Calculated properties

With r²SCAN, we obtain for the YNiAl2(130) surface [Cmcm] (without spin polarization) a work function φ of 3.68 eV. Calculations on Sr2N [R-3m] with r²SCAN+rVV10 yield a formation enthalpy of -0.72 eV per atom. Calculations on the Sr2Cu3O5(100) surface [Cmmm] (slab: large) with RPBE yield a RPBE adsorption energy of CH3 of 0.13 eV. With r²SCAN, against HSE06's band edges, we obtain for substitutional Na on the Al site (Na_Al) in AgHg2AlS4 [I-42m] a donor depth below E_c of 1.02 eV, an acceptor ionization energy of 1.14 eV and a deepest defect level measured from the nearest band edge of 0.54 eV. With r²SCAN+rVV10, we obtain for the (110) surface of Cs [Im-3m] a work function φ of 2.10 eV. In experiments on it, the work function is 2.18 eV (bcc, single crystal, (110) face). With r²SCAN, we obtain for the Mn4Fe3Al(112) surface [Immm] a specific surface energy of 2.17 J m⁻². Calculations on the UB4(211) surface [P4/mbm] with r²SCAN yield a specific surface energy of 2.22 J m⁻². Calculations on Bi4Sb2S9 [C2/c] with r²SCAN+rVV10 yield a crystal density of 5.45 g/cc, a signed distance to the hull of all other phases (positive above) of 75 meV/atom and an E_coh of 3.21 eV per atom. Calculations on Cd2V2O7 [P-1] with r²SCAN yield a net magnetic moment μ of 0.00 μB per atom. Calculations on Cu3Si [P63/mmc] with r²SCAN yield a V/N of 11.6 Å³/atom. With r²SCAN, we obtain for the Mo3Mn3B4(113) surface [Amm2] a specific surface energy of 2.92 J m⁻². Calculations on the Nb3Mo(221) surface [Pm-3n] with r²SCAN yield a specific surface energy of 2.46 J m⁻². With r²SCAN, we obtain for ScZnGa2 [P4/mmm] a V/N of 16.5 Å³/atom. Calculations on SmBi3O4Cl4 [P4mm] with HSE (remark: 4f levels left out) yield a theoretical minimum vertical gap between the valence and conduction bands of 4.20 eV and a theoretical band gap with SOC of 3.34 eV. With r²SCAN, we obtain for double perovskite NaLa2IrO6 a crystal density of 7.31 g/cc, a signed distance to the hull of all other phases (positive above) of -24 meV/atom and an E_coh of 5.82 eV per atom. With an estimate of Ce³⁺'s light (r²SCAN+U ΔSCF and a learned potential's force constants), we obtain for Rb2LiYI6 [Fm-3m] an estimated Ce³⁺ Stokes shift of 0.08 eV and an estimated spectral width of each of the two luminescence bands of trivalent cerium at 300 K of 108 meV. With a fit to the RPA's screening (on r²SCAN's bands), we obtain for HfSe2 [P-3m1] a range-separation parameter of 1.28 Å⁻¹. Calculations on Y4Pt3Si [Pmm2] with r²SCAN yield a modulus of rigidity (G) of 31 GPa and an E-modulus of 85 GPa. With HSE, we obtain for Lu2O2S [P-3m1] a V/N of 15.5 Å³/atom. With r²SCAN, we obtain for Zr4Pd2N [Fd-3m] a crystal density of 8.08 g/cc, an E_coh of 6.12 eV per atom and a DOS at E_F of 0.644 per eV per atom. Calculations on Cs2BH4 [P21/m] with HSE yield a theoretical band gap of 0.00 eV. Calculations on Hf3Cu4Ge2 [P-62m] with r²SCAN yield a crystal density of 11.21 g/cc, a signed distance to the hull of all other phases (positive above) of -26 meV/atom, an E_coh of 5.18 eV per atom and a DOS at E_F of 0.32 per eV per atom. With r²SCAN, we obtain for the Sc2CoIn(001) surface [P4/mmm] a r2SCAN molecular adsorption energy of H2O of -0.83 eV. With DFT-LDA, we obtain for the YIrSi(101) surface [Pnma] a work function φ of 3.14 eV.